Calculated properties

## hexagonal Ge2Sb2Te5 (No. 164), at 3 GPa
rev-vdW-DF2 results
V/N: 28.3 Å^3/atom

## CuS (P42/mmc), at 20 GPa
PBE results
lowest q = 0 optical phonon frequency ν_opt (minus sign if imaginary): 100.3 cm⁻¹

## Na2TaNbO6 (P4/mmm)
RPBE results
lowest q = 0 optical phonon frequency ν_opt (minus sign if imaginary): -188.3 cm⁻¹

## BaSrO2 (R-3m)
PBE results
V/N: 19.8 Å^3/atom

## CdZnO2 (Pmc21)
PBE results
d_max from O to its first coordination shell: 2.245 Å

## Li2 Nb1 O6 Ta1 (No. 146)
LDA results
remark: doubtful
electron band mass: 1.30 m_e

## Co2 Si1 (No. 225)
PBE results
theoretical density: 6.615 g cm⁻³
average nearest-neighbor distance: 2.283 Å
lattice parameter a: 5.272 Å
average nearest-neighbor distance at the 4-coordinate Co site: 2.283 Å
measured: Co2 Si1 (C37, Pnma): density 7.28 g/cm³

## Al1 In2 Sb4 Tl1 (No. 115)
revTPSS results
remark: doubtful: it includes the strain energy of another functional's geometry
E_f: 0.03 eV/atom

## CrMoB8 (C2/m), +3% biaxial strain in the (010) plane, other dimensions held
PBE results
density of states N(E) averaged over approximately E_F ± 0.2 eV: 0.097 states/eV per atom

## Cl1 Hg1 (No. 139)
PET-MAD-S 1.6 (machine-learned potential) results
remark: doubtful: it includes the strain energy of another functional's geometry
E_f: -0.71 eV/atom
measured: formation enthalpy -265.22 kJ/mol for Hg2Cl2 (298 K)

## Al4 Cu1 Ni1 (No. 123)
MACE-MPA-0 (machine-learned potential) results
V/N: 15.8 Å^3/atom

## Ge4 Mn3 O12 Sr1 (No. 204)
PBE+U results
maximum local spin moment: 4.630 μB

## Cu1 Nb1 O3 (No. 167)
LDA results
theoretical lowest direct bandgap: 0.439 eV
measured: Cu1 Nb1 O3 (C2/m): smallest direct gap 2.09 eV (powder, diffuse reflectance)

## ordered WS1.5Te0.5 (No. 156), +0.5% uniaxial strain along [1-100]
rev-vdW-DF2 results
strain averaged over the two transverse directions: -0.090 %

## monoclinic HfO2 (P21/c), +2% uniaxial strain along [010]
HSE06@PBE results
theoretical bandgap energy: 5.83 eV
measured: unstrained HfO2 (monoclinic, P21/c): band gap 6.0 eV (approximate)

## O2 Sn1 Zn1 (No. 160)
PBE results
elastic constant C11: 115.0 GPa
elastic constant C12: 76.30 GPa
elastic constant C13: 38.13 GPa
elastic constant C33: 107.2 GPa
elastic constant C44: -14.42 GPa

## matlockite-type BaFBr (No. 129)
PBEsol results
V/N: 24.4 Å^3/atom
measured: volume 25.20 Å³/atom (diffraction)

## Nb1 O6 Zr2 (No. 164)
PBEsol results
remark: doubtful: the average over energy may be far from the value at the Fermi level itself, and can even change the other way
density of states N(E) averaged over approximately E_F ± 0.2 eV: 0.712 states/eV per atom

## 21R-SiC (No. 160), -0.8% biaxial strain in the (0001) plane
PBEsol results
theoretical lowest direct bandgap: 2.835 eV
measured: unstrained SiC (cubic, F-43m): smallest direct gap 6.0 eV (300 K)

## MgZn3Te4 (I-42m), +1.6% uniaxial strain along [110]
PET-MAD-S 1.6 (machine-learned potential) results
V/N: 29.9 Å^3/atom

## Cd1 Mn1 Se1 Te1 (No. 8), +0.75% uniaxial strain along [100]
LDA results
net spin moment: 0.00 Bohr magnetons per atom

## NbWS4 (P-6m2)
r2SCAN+rVV10 results
density of states N(E) averaged over approximately E_F ± 0.2 eV: 0.437 states/eV per atom

## inverse Heusler Mn2CoSi (F-43m)
PBE results
remark: doubtful
density of states N(E) averaged over approximately E_F ± 0.2 eV: 0.753 states/eV per atom
Fermi velocity averaged over the Fermi surface: 1.369 10⁵ m/s
spin polarisation near the Fermi level: 99.46 %
maximum local spin moment: 2.619 μB

## Cs2 F4 Hg1 (No. 139), +3% biaxial strain in the (001) plane
LDA results
ε_⊥ (normal to the (001) plane): -2.368 %